PbFe2SnO6 (R3) was studied in PET-OMat-S (machine-learned potential), where its bulk modulus B_0 equals 128 GPa.

Within PET-OMAD-S (machine-learned potential), B5P3N2 (R3m) is found to have a bulk modulus B_0 of 202 GPa.

In experiments on PbSe (Fm-3m), the bulk modulus is 54.1 GPa. Within LDA, rock-salt PbSe (Fm-3m, No. 225) is found to have a bulk modulus B_0 of 59 GPa.

As measured, Fe (Fm-3m) has a bulk modulus of 127 GPa (fcc, zero-pressure term of linear pressure fit, synchrotron X-ray diffraction). fcc Fe (Fm-3m, No. 225) was studied in MACE-MPA-0 (machine-learned potential) (remark: not the ground state), where its bulk modulus B_0 equals 63 GPa.

PtSe (P4_2/mmc, No. 131) was studied in PBEsol, where its bulk modulus B_0 equals 120 GPa.

Within PBE+D3(BJ), GaIn3S2Se2 (P3m1, No. 156) is found to have a bulk modulus B_0 of 29 GPa.

O2SbTl (P4mm, No. 99) was studied in PBE+D3(BJ), where its bulk modulus B_0 equals 40 GPa.

Within PBEsol, O4ScTa (Pmn2_1, No. 31) is found to have a bulk modulus B_0 of 112 GPa.

Within MACE-MPA-0 (machine-learned potential), Ga3LuO6 (R3, No. 146) is found to have a bulk modulus B_0 of 175 GPa.

Cd2STe (R3m, No. 160) was studied in PBEsol, where its bulk modulus B_0 equals 49 GPa.

HfO4Sn (Cmmm, No. 65) was studied in PBEsol, where its bulk modulus B_0 equals 209 GPa.

Within PBE, Zn6Se5Te (P3m1) is found to have a bulk modulus B_0 of 53 GPa.

CoCu2Al (R-3m) was studied in EAM (force field), where its bulk modulus B_0 equals 85 GPa.

GaH12Sc3 (R-3m, No. 166) was studied in PBEsol, where its bulk modulus B_0 equals 25 GPa.

zinc-blende SiGe (F-43m) was studied in PBE, where its bulk modulus B_0 equals 69 GPa.

Sr2InTaO6 (P4/mmm) was studied in SevenNet-0+D3(BJ) (machine-learned potential), where its bulk modulus B_0 equals 152 GPa.

BiCa2Cl (P3m1, No. 156) was studied in LDA, where its bulk modulus B_0 equals 32 GPa.

Within r2SCAN, O8Si3Sn (P2/m, No. 10) is found to have a bulk modulus B_0 of 282 GPa.

Within SevenNet-0 (machine-learned potential), Sn2GeSi (Pm) is found to have a bulk modulus B_0 of 48 GPa.

Within PET-OMat-S (machine-learned potential), CoPt2RuSi8 (P2/m, No. 10) is found to have a bulk modulus B_0 of 149 GPa.

Within LDA, Ge2HfO8Si (Cmm2, No. 35) is found to have a bulk modulus B_0 of 257 GPa.

HfSi2Ta (P4/mmm, No. 123) was studied in r2SCAN, where its bulk modulus B_0 equals 145 GPa.

Within SevenNet-0 (machine-learned potential), LaTiO2Se (P4/mmm) is found to have a bulk modulus B_0 of 141 GPa.

Al5As2P3 (R3m, No. 160) was studied in PET-OMat-S (machine-learned potential), where its bulk modulus B_0 equals 76 GPa.

Al2AsSb (P3m1, No. 156) was studied in revPBE, where its bulk modulus B_0 equals 54 GPa.

Within PBEsol, O4SiTi (Cmmm, No. 65) is found to have a bulk modulus B_0 of 257 GPa.

CaO2Sr (R-3m, No. 166) (under an applied pressure of 4 GPa) was studied in PBE, where its bulk modulus B_0 equals 111 GPa.

In the lab, SZn (sphalerite, F-43m) shows a bulk modulus of 75.2 GPa (adiabatic). Within rev-vdW-DF2, SZn (P6_222, No. 180) is found to have a bulk modulus B_0 of 80 GPa.

Within SevenNet-l3i5 (machine-learned potential), HgZnS2 (Cm) is found to have a bulk modulus B_0 of 56 GPa.

Within PET-MAD-S 1.6 (machine-learned potential), InAl6PAs6 (Imm2) is found to have a bulk modulus B_0 of 68 GPa.

Within MACE-MPA-0 (machine-learned potential), BiNaO6Ti2 (P4/mmm, No. 123) is found to have a bulk modulus B_0 of 171 GPa.

Experimentally, OZn (P63mc) has a bulk modulus of 139.4 GPa (zincite, polycrystal, 298 K, adiabatic, 99% dense, ultrasonic interferometry). Within LDA, OZn is found to have a bulk modulus B_0 of 158 GPa.